With GGA-PBEsol, we obtain for the (10-10) surface of omega-titanium (film thickness 10.6 Å) an E_vac − EF of 3.56 eV. Measurements on Ti (hcp, P63/mmc) find a work function of 4.33 eV.
Calculations on the (101) surface of L1₀-ordered AuAg (film thickness 9.6 Å) with GGA-PBEsol yield an E_vac − EF of 4.94 eV.
With GGA-PBEsol, we obtain for LaFeSi [#129] a theoretical bandgap energy of 0.00 eV.
With r²SCAN, we obtain for NaLaZrTiO6 [#10] (remark: doubtful) a direction-averaged hole mass mh (harmonic mean) of 1.571 mₑ.
Calculations on 3R-WS2 [R3m] with r2SCAN+D3(BJ) yield a direction-averaged hole mass mh (harmonic mean) of 0.641 mₑ. Measurements on WS2 (single-layer 2H, P63/mmc) find a hole mass of 0.45 m_e (monolayer, doped, 85 K, ARPES).
Calculations on NaLiO [#216] with GGA-PBEsol yield a theoretical bandgap energy of 3.02 eV.
Calculations on an ultrathin sheet of Cu3SnO4 with PBE+D3(BJ) (remark: doubtful) yield an E_vac − EF of 4.64 eV.
With GGA-PBE, we obtain for hexagonal zinc telluride [#186] (with +0.8% equibiaxial strain applied parallel to (0001)) a theoretical largest Eg near the Fermi energy of 1.070 eV and a theoretical HOMO-LUMO gap of 1.070 eV. In the lab, ZnTe (P63mc) shows a band gap of 2.3 eV (nanostructure, micro-photoluminescence of single nanowires at room temperature).
Calculations on a neutral Al-on-Nb antisite in NbCo2Al [P4/mmm] (32-atom cell, from the pure elements) with DFT-LDA (remark: doubtful: it includes the strain energy of another functional's geometry) yield a formation enthalpy of -0.16 eV.
With GGA-PBEsol, we obtain for a neutral Ca vacancy in SrCaF4 [P4/mmm] (48-atom cell) a mean outward displacement of first-shell atoms from the defect site of 0.256 Å and a displacement d_max of the most displaced host atom of 0.267 Å.
With GGA-PBEsol, we obtain for a neutral S vacancy (site 2 of 2) in 4H-ZnS [P63mc] (32-atom cell) a mean outward displacement of first-shell atoms from the defect site of -0.207 Å and a displacement d_max of the most displaced host atom of 0.551 Å.
With GFN1-xTB (tight binding), we obtain for neutral S_{Mo} in ZrMoS4 [#187] (cell size N_atoms = 54) a DOS within ~0.4 eV of EF of 0.282 states/eV per atom.
Calculations on La_{Ba} in rock-salt barium oxide [#225] (substituted fraction x = 1/16) with LAK (remark: doubtful: the moment doesn't fit the electron count, so bands are partly filled on this k-mesh) yield a net magnetic moment of the simulation cell (spin only) of 0.778 μ_B and a largest single-site spin moment (m_max) of 0.017 μ_B.
With HSE06@PBE, we obtain for β-silicon nitride [#176] a theoretical bandgap energy of 5.78 eV. When Si3N4 (c (cubic), Fd-3m) is measured, the band gap is 4.8 eV.
Calculations on an ultrathin sheet of Sb2Se2Te [#160] (3L) with PBE+D3(BJ) yield a cleaving energy of 0.49 J/m^2.
With r²SCAN, we obtain for neutral V_{Si} in alpha-cristobalite silica [#92] (cell size N_atoms = 24) a mean outward displacement of first-shell atoms from the defect site of -0.220 Å and a displacement d_max of the most displaced host atom of 0.564 Å.
Calculations on the (010) surface of Ga2AlAs3 [#44] (film thickness 12.1 Å) with GGA-PBEsol yield an E_surf of 0.67 J/m^2.
With DFT-LDA, we obtain for BaSr7Zn4S12 [#6] (remark: doubtful: it includes the strain energy of another functional's geometry) a ΔH_mix relative to Sr2ZnS3 (Pnma) and Ba2ZnS3 (Pnma) of 0.780 meV per atom.
Calculations on the (010) surface of calcium fluoride [#62] (film thickness 5.3 Å) with GGA-PBEsol yield an E_surf of 0.61 J/m^2. Experimentally, CaF2 (fluorite, Fm-3m) has a surface energy of 0.45 J/m² (controlled cleavage).
Calculations on the (100) surface of GaAl4P3As2 [#44] (film thickness 7.9 Å) with GGA-PBE yield a mean distance to the closest neighbouring atom of 2.373 Å, a film thickness (nucleus to nucleus) of 6.614 Å and a minimum interatomic distance of 2.335 Å.
With r²SCAN, we obtain for the (111) surface of L12 Ni3Pd (film thickness 6.3 Å) an E_vac − EF of 4.74 eV.
Calculations on the (110) surface of HfTaB2 [#123] (film thickness 7.0 Å) with DFT-LDA (remark: doubtful: it includes the strain energy of another functional's geometry) yield an E_surf of 2.74 J/m^2.
Calculations on the (001) surface of ferrite (iron) (film thickness 17.0 Å) with GGA-PBE yield a DOS within ~0.2 eV of EF of 1.073 states/eV per atom, a near-EF spin polarization of 6.33 % and a largest single-site spin moment (m_max) of 2.917 μ_B.
With GGA-PBE, we obtain for an ultrathin sheet of SnPbGe6S3Se5 a conduction-band effective mass of 0.26 mₑ.
Calculations on neutral V_{S} in dihafnium sulfide [#194] (cell size N_atoms = 24) with GGA-PBEsol yield a DOS within ~0.4 eV of EF of 0.482 states/eV per atom.
With DFT-LDA, we obtain for neutral Se_{S} (site 2 of 2) in Cu2In2S3Se [#5] (32-site supercell, all Δμ = 0 relative to the elemental phases) a formation enthalpy of 0.45 eV.
Calculations on Ru_{Nb} in lithium hexafluoroniobate [#148] (substituted fraction x = 1/4) with DFT-LDA (remark: doubtful: it relaxed to a cell whose proportions differ from the given one's by over 8%) yield a net magnetic moment of the simulation cell (spin only) of 3 μ_B and a largest single-site spin moment (m_max) of 1.920 μ_B.
Calculations on the (111) surface of NiSi2 [Fm-3m] (9.3 Å film) with DFT-LDA yield a mean distance to the closest neighbouring atom of 2.293 Å, a film thickness (nucleus to nucleus) of 7.479 Å and a minimum interatomic distance of 2.281 Å.
With PBE+D3(BJ), we obtain for Cl_{I} (next to 3 Mn) in PbMnI4 [#166] (substituted fraction x = 1/16) a unit cell dimension a of 4.235 Å, a c of 41.77 Å, a ⟨d⟩ from the doped site to its 3 NNs of 2.653 Å and a relative change in volume per atom of -1.389 %.
Calculations on the (010) surface of Na3ScCl6 [#14] (film thickness 10.8 Å) with r²SCAN yield a theoretical bandgap energy of 3.77 eV.
Calculations on the (010) surface of MgSb2 [#11] (film thickness 8.1 Å) with GGA-PBEsol yield an E_surf of 0.44 J/m^2.
Calculations on neutral V_{Ge} in rhombohedral germanium telluride (cell size N_atoms = 32) with r²SCAN yield a mean outward displacement of first-shell atoms from the defect site of 0.024 Å and a displacement d_max of the most displaced host atom of 0.150 Å.